r2SCAN+rVV10 and r2SCAN predicts that KNdGeS4 [P21] (remark: signs depend on the cell's orientation) has a piezoelectric coefficient d14 of -0.8 pC/N, a piezoelectric coefficient d16 of -3.4 pC/N, a piezoelectric coefficient d21 of 1.4 pC/N, a piezoelectric coefficient d22 of 8.5 pC/N, a piezoelectric coefficient d23 of -5.1 pC/N and a piezoelectric coefficient d25 of 0.0 pC/N. r2SCAN + SOC predicts that holes in ZnSnSbAs [R3m] (remark: The undoped crystal's own electrons and holes change the coefficient by 10 μV/K or more up to 10¹⁹ per cm³ at 300 K, up to 10²⁰ at 600 K and up to 10²⁰ at 900 K, and the second set's often at heavier doping and lower temperature too. Those values, of which some even have their sign reversed, hang on the overlap, and on giving electrons and holes the same relaxation time. r2SCAN can close a real gap. HSE06 gives these bands a gap of 0.24 eV) has a thermoelectric power (TEP) at 600 K with doping of 1e+18 per cubic centimetre of -57 μV K⁻¹, a thermoelectric power (TEP) at 600 K with doping of 1e+19 per cubic centimetre of -8 μV K⁻¹ and a thermoelectric power (TEP) at 600 K with doping of 1e+20 per cubic centimetre of 124 μV K⁻¹. r2SCAN + SOC predicts that n-type carriers in rhodium sesquioxide(II) (remark: The undoped crystal's own electrons and holes change the coefficient by 10 μV/K or more up to 10¹⁹ per cm³ at 900 K, and the second set's often at heavier doping and lower temperature too. Those values hang on the gap, and on giving electrons and holes the same relaxation time. r2SCAN usually makes a gap too narrow. HSE06 gives these bands a gap of 2.53 eV) has a thermoelectric power (TEP) at 300 K with doping of 1e+18 per cubic centimetre of -622 μV K⁻¹, a thermoelectric power (TEP) at 300 K with doping of 1e+19 per cubic centimetre of -424 μV K⁻¹, a thermoelectric power (TEP) at 300 K with doping of 1e+20 per cubic centimetre of -233 μV K⁻¹ and a thermoelectric power (TEP) at 300 K with doping of 1e+21 per cubic centimetre of -85 μV K⁻¹. r2SCAN meta-GGA predicts that Cd2Os(CN)6 (cadmium hexacyanoosmate(II)) [P-31m] has a centroid of the Cd-projected phonon DOS of 108 1/cm, a centroid of the Os-projected phonon DOS of 166 1/cm, a centroid of the C-projected phonon DOS of 747 1/cm and a centroid of the N-projected phonon DOS of 554 1/cm. r2SCAN+rVV10 gives HfP2S8 [P-4n2] a centroid of the Hf-projected phonon DOS of 127 1/cm, a centroid of the P-projected phonon DOS of 403 1/cm and a centroid of the S-projected phonon DOS of 253 1/cm. r2SCAN meta-GGA predicts that LiSmCu2P2 [P-3m1] has a Drude plasma energy of 2.0 eV, a r.m.s. band velocity at the Fermi level of 0.63 ×10⁶ m/s, a logarithmic moment ωln of the Eliashberg function of 17 meV, a ħω̄_2 of 23 meV, a λ⟨(ħω)²⟩ of 65 meV² and a phonon energy ħω where cumulative λ(ω) reaches λ/2 of 16 meV. r2SCAN meta-GGA gives Ag5AuF4 [Cm] (remark: signs depend on the cell's orientation) a nonlinear optical coefficient d13 of 8.16 pm/V, a nonlinear optical coefficient d11 of 7.48 pm/V, a nonlinear optical coefficient d33 of 4.21 pm/V, a nonlinear optical coefficient d12 of -2.64 pm/V, a nonlinear optical coefficient d31 of -2.51 pm/V and a nonlinear optical coefficient d32 of 2.17 pm/V. r2SCAN meta-GGA gives V4GaC3 [P63/mmc] a dimensionless electron–phonon coupling (EPC) strength λ of 0.22, a percentage of the electron-phonon coupling constant λ from the three lowest branches of 7 %, a superconducting transition temperature of 0.00 K, an anisotropic Tc of 0.00 K, a Sommerfeld constant γ including the electron-phonon factor (1 + λ) of 8.8 mJ/(K² mol of formula units) and a spin-summed Fermi-level DOS of 0.38 per eV per atom. r2SCAN meta-GGA predicts that La3(TeO6)(BO3) [P63] (at 600 K) has an ω at 50% κph accumulation (100 nm grains) of 51 1/cm and an ω at 90% κph accumulation (100 nm grains) of 215 1/cm. r2SCAN meta-GGA gives AgAl(SeO4)2 [C2/m] a mean atomic volume of 13.0 Å3/atom. r2SCAN + SOC predicts that n-type carriers in Li5TaO5 [C2/c] has a thermoelectric power (TEP) at 600 K with doping of 1e+18 per cubic centimetre of -551 μV K⁻¹, a thermoelectric power (TEP) at 600 K with doping of 1e+19 per cubic centimetre of -354 μV K⁻¹, a thermoelectric power (TEP) at 600 K with doping of 1e+20 per cubic centimetre of -170 μV K⁻¹ and a thermoelectric power (TEP) at 600 K with doping of 1e+21 per cubic centimetre of -48 μV K⁻¹. r2SCAN+U predicts that BiCoIrO6 [P42nm] (at 300 K) has a κ_lat (a axis) of 10 W m-1 K-1, a lattice contribution to the b-axis thermal conductivity of 10 W m-1 K-1 and a κL along c of 11 W m-1 K-1. r2SCAN and r2SCAN+rVV10 gives Sb(TeO3)Cl [Pnma] (remark: has imaginary modes) a high-frequency dielectric constant of 4.46, a real part of the refractive index of 2.11, a birefringence magnitude of 0.191, a normal-incidence reflectivity from ε∞ of 0.128, an electronic part of the polarisability (αel) of 13.9 Å³ per formula unit and a max. polar LO freq. of 809 1/cm. r2SCAN meta-GGA gives Bi4Ta2O11 [P-1] a phonon free energy at 50 K of 54 meV/atom, a phonon free energy at 100 K of 51 meV/atom, a phonon free energy at 200 K of 37 meV/atom, a phonon free energy at 298 K of 14 meV/atom, a phonon free energy at 600 K of -94 meV/atom and a phonon free energy at 1000 K of -293 meV/atom. r2SCAN meta-GGA predicts that MnAl6 [Cmcm] has a centroid of the Mn-projected phonon DOS of 242 1/cm and a centroid of the Al-projected phonon DOS of 250 1/cm. r2SCAN meta-GGA gives FeSeS [Pmn21] an average on-site force constant of Fe of 263 N/m, an average on-site force constant of Se of 221 N/m and an average on-site force constant of S of 201 N/m. r2SCAN meta-GGA gives Sr6YAl(BO3)6 [R-3] a hole polaron binding energy (Fröhlich model) of 855 meV and a large-polaron binding energy for electrons of 157 meV. r2SCAN+rVV10 predicts that GeSb2Te4 [Pbam] has an average phonon frequency of 95 1/cm, a Debye temp. (from avg. phonon frequency) of 183 K, a widest phononic band gap of 0 1/cm, an E_ZPE of 17.7 meV/atom and a specific isochoric heat capacity cv at T = 298 K of 0.207 J g⁻¹ K⁻¹. Measurements on GeSb2Te4 (trigonal layered septuple-layer structure with Ge/Sb site disorder, R-3m) find a Debye temperature of 164 K (single crystal, calorimetric, low-temperature heat capacity fit). HSE06 + SOC gives holes in the valence band of Rb2CaH4 [I4/mmm] a thermoelectric power (TEP) at 300 K with doping of 1e+18 per cubic centimetre of 713 μV K⁻¹, a thermoelectric power (TEP) at 300 K with doping of 1e+19 per cubic centimetre of 515 μV K⁻¹, a thermoelectric power (TEP) at 300 K with doping of 1e+20 per cubic centimetre of 317 μV K⁻¹ and a thermoelectric power (TEP) at 300 K with doping of 1e+21 per cubic centimetre of 124 μV K⁻¹. r2SCAN meta-GGA predicts that La2TiO5 [Pnma] has a phonon free energy at 50 K of 59 meV/atom, a phonon free energy at 100 K of 57 meV/atom, a phonon free energy at 200 K of 46 meV/atom, a phonon free energy at 298 K of 27 meV/atom, a phonon free energy at 600 K of -68 meV/atom and a phonon free energy at 1000 K of -251 meV/atom. r2SCAN meta-GGA predicts that BiFeSe [Pbca] (at 300 K) has a phonon frequency below which 50% of the heat is carried of 33 1/cm and a phonon frequency below which 90% of the heat is carried of 59 1/cm. r2SCAN meta-GGA predicts that Hf(CN2)2 (hafnium carbodiimide) [Pbcn] has a Fröhlich polaron constant α of conduction electrons of 2.62, a polaron binding energy for electrons of 184 meV, an electron-polaron mass m_pol of 1.9 m₀, a Fröhlich coupling constant α for holes of 2.98, a stabilisation energy of the hole polaron of 208 meV and a h⁺ polaron eff. mass of 2.6 m₀. r2SCAN+rVV10 gives C4H12O14P2Zn [P-1] (remark: without LO-TO splitting) a highest optical phonon frequency at Γ of 3585 1/cm. r2SCAN + SOC gives holes in the valence band of Ta9VO25 [I-4] (remark: The holes are so heavy that they may hop rather than move in bands, which the calculation assumes) a thermoelectric power (TEP) at 300 K with doping of 1e+18 per cubic centimetre of 686 μV K⁻¹, a thermoelectric power (TEP) at 300 K with doping of 1e+19 per cubic centimetre of 488 μV K⁻¹, a thermoelectric power (TEP) at 300 K with doping of 1e+20 per cubic centimetre of 292 μV K⁻¹ and a thermoelectric power (TEP) at 300 K with doping of 1e+21 per cubic centimetre of 118 μV K⁻¹.